At the r2SCAN+rVV10 level, NaRbS4Sb2 in #13 shows a volumetric mass density of 3.64 g/cm^3 and a cohesive energy E$_c$ of 3.29 eV/atom.

According to r2SCAN+rVV10, In$_2$Sn$_{17}$ in R3, #146 has an atomic volume of 34.8 Å³/atom.

According to strained cells' stresses (r2SCAN+rVV10), chalcopyrite ZnSiN$_2$ (temperature: 300, carriers: electrons, doping: 19) has a longitudinal elastic constant c$_l$ (input to AMSET) of 391 GPa.

At the r2SCAN+rVV10 with independent particles and HSE06's gap, where absorption reaches 1 per μm level, ZnP2S3 in P3 (remark: by direct transitions alone, 0.43 eV above the indirect gap) shows an E(α = 1 μm⁻¹) of 3.72 eV.

At the r2SCAN meta-GGA level, Ti$_3$SiN$_2$ in P-3m1, #164 shows a formation energy of -1.43 eV/atom.

According to HSE06 hybrid DFT, LiBeBN$_2$ in Cm, #8 has a calculated E$_g$ of 4.28 eV.

According to r2SCAN+rVV10, Bi$_5$CuS$_8$ in C2/m, #12 has a volumetric mass density of 6.69 g/cm^3, an energy above the lowest-energy combination of other phases of 22 meV atom⁻¹ and a cohesive energy E$_c$ of 3.37 eV/atom.

According to r2SCAN meta-GGA, Ba$_5$Cu$_{42}$P$_{10}$ in P4/mmm, #123 has a magnetization M of 0.00 Bohr magnetons per atom.

According to PBE0, 2H-CdI$_2$ has a PBE0 band gap of 3.96 eV. Experiment gives CdI2 (P-3m1) a band gap of 3.48 eV (an indirect gap, at 77 K, by optical absorption, on a single crystal).

At the r2SCAN meta-GGA level, Tl$_3$BS$_3$ in P2$_1$/m, #11 shows an electron effective mass m* of 0.36 mₑ.

According to r2SCAN+rVV10, wurtz-stannite Ag$_2$CdGeS$_4$ has a volumetric mass density of 4.86 g/cm^3, an energy above the lowest-energy combination of other phases of -9 meV atom⁻¹ and a cohesive energy E$_c$ of 3.43 eV/atom. Experimentally, it has a density of 4.8334 g/cm³ (orthorhombic, Pmn2_1, X-ray density).

At the r2SCAN meta-GGA level, K$_3$TaO$_4$ in Pmn2$_1$, #31 shows a formation energy of -2.44 eV/atom.

At the GW (G₀W₀@r2SCAN) level, NaCaSbTe$_3$ in Imm2, #44 shows a calculated E$_g$ of 0.41 eV.

At the r2SCAN meta-GGA level, LiMg2In2 in I4/mmm shows a magnetization M of 0.00 Bohr magnetons per atom.

According to strained cells' stresses (r2SCAN+rVV10), Pb$_2$TeI$_2$ in R-3m, #166 (temperature: 300, bands: hse06, carriers: holes, doping: 19) has a longitudinal elastic constant c$_l$ (input to AMSET) of 34 GPa.

At the r2SCAN meta-GGA level, ZrAuIn in F-43m, #216 shows a formation energy of -0.62 eV/atom.

At the r2SCAN, from the optical spectrum level, ScAlB$_4$ in Pbam, #55 shows a plasma frequency of the Drude term of 4.10 eV.

According to r2SCAN+rVV10 with independent particles and r2SCAN+rVV10's gap, Cs$_7$S$_4$I$_8$ in C222, #21 (gap: own, wavelength: 589, thickness: 500) has a polarization anisotropy of the absorption onset of 0.32 eV, an abs. coeff. (589 nm) of 0.01 per μm, a photovoltaic efficiency limit for an absorber thickness of 500 nm of 8.7 % and an ε$_∞$ (IPA) of 3.91.

At the DFT (PBEsol) level, PbBi2Te2 in P-3m1 shows an atomic volume of 33.7 Å³/atom.

According to phonons alone in PBEsol, at 300 K, SrInSn in P63mc has an electron mean free path at 300 K of 3.9 nm.

At the DFT (PBE) level, SrPtN in P4/mmm, #123 shows a magnetization M of 0.00 Bohr magnetons per atom.

According to r2SCAN meta-GGA, ScAu2Zn in Fm-3m has an atomic volume of 17.4 Å³/atom.

At the r2SCAN, for the best-conducting or the mean polarisation level, LiPt$_2$Ga in Fm-3m, #225 (remark: above a zero of ε1 at 6.45 eV that is too damped to count) shows an energy of the first plasmon for the polarisation of highest conductivity or averaged over polarisations of 18.03 eV.

At the r2SCAN+rVV10 level, SnO(SeO$_4$) in C2/c, #15 shows an atomic volume of 14.0 Å³/atom.